NbSe2Br2 (P-1) | rVV10 | volume 26.6 Å³ per atom [experimental value: volume 26.08 Å³/atom (diffraction)]
monoclinic Ag<sub>2</sub>CO<sub>3</sub>, at 10 GPa | CAM-B3LYP | softest optical mode frequency at q = 0 (negative if unstable) 24.97 cm-1